First-principles data

When In3ScO6 (P-3m1, trigonal) is calculated with MACE-MPA-0 (machine-learned potential), the lowest Γ-point phonon frequency excluding acoustic modes (imaginary reported as negative) is -75.06 cm-1.

In the lab, unstrained ZrSi2 (Cmcm) shows a volume of 16.71 Å³/atom (diffraction). When ZrSi2 (Cmcm) (+0.5% biaxial strain in the (001) plane) is calculated with GGA-PBEsol, the cell volume per atom is 16.4 Å³ per atom.

We ran GGA-PBEsol on NiCu (Pmmn) and found that its density is 9.382 g/cm³ and its ⟨d_NN⟩ is 2.453 Å.

We ran PBE+D3(BJ) on NbWS2Se2 (Pm) and found that its lattice parameter along the a axis is 5.675 Å, its b lattice parameter is 3.280 Å, its unit-cell parameter c is 12.41 Å, its density is 7.174 g/cm³, its ⟨d_NN⟩ is 2.474 Å and its ∠(a, c) of the conventional cell is 90.00 degrees.

When Zn2Mg3O5 (Immm, orthorhombic) is calculated with HSE, the computed energy band gap is 4.27 eV.

Measurements on unstrained LiOH (P4/nmm) find a volume of 9.08 Å³/atom (diffraction). We ran PET-MAD-S 1.6+D3(BJ) (machine-learned potential) on LiOH (P4/nmm, tetragonal) (-2.4% uniaxial strain along [110]) and found that its cell volume per atom is 8.2 Å³ per atom.

Experiment gives unstrained Zn3P2 (tetragonal, P42/nmc) a band gap of 1.5 eV (direct). We ran GGA-PBEsol on tetragonal Zn3P2 (-3% biaxial strain in the (100) plane) (remark: doubtful: the gap is so narrow that the bands may be crossed or inverted) and found that its computed minimum vertical band gap is 0.077 eV.

We ran rev-vdW-DF2 on Re4STe7 (Cm, monoclinic) and found that its cell volume per atom is 24.1 Å³ per atom.

When CuPS2 (Pnma, orthorhombic) is calculated with r2SCAN+rVV10, the computed minimum vertical band gap is 0.506 eV.

When InF3 (R-3c) is measured, the volume is 15.19 Å³/atom (diffraction). When InF3 (R-3c, rhombohedral) is calculated with DFT-LDA, the cell volume per atom is 13.3 Å³ per atom.

When CaMgF4 (Cmmm) (+3.6% uniaxial strain along [100]) is calculated with MACE-MPA-0 (machine-learned potential), the cell volume per atom is 14.2 Å³ per atom.

When WNbS3Te (P3m1, trigonal) (-3% biaxial strain in the (0001) plane) is calculated with PBE+D3(BJ) (remark: doubtful), the strain energy is 18.97 meV/atom.

When Ni2PtFe (Pmma, orthorhombic) (-2.4% uniaxial strain along [100]) is calculated with RPBE, the computed energy band gap is 0.00 eV.

We ran DFT-LDA on Zn2GeSiN4 (Pc, monoclinic) (-1.5% uniaxial strain along [001]) and found that its electron band mass is 0.27 m₀.

When ZrO2 (P21/c) is measured, the volume is 11.74 Å³/atom (diffraction). We ran optB88-vdW on ZrO2 (C2/m) and found that its cell volume per atom is 15.1 Å³ per atom.

We ran GGA-PBE on In6IrSi2O8 (Fm-3m, cubic) (-3.6% biaxial strain in the (001) plane) and found that its computed energy band gap is 0.00 eV.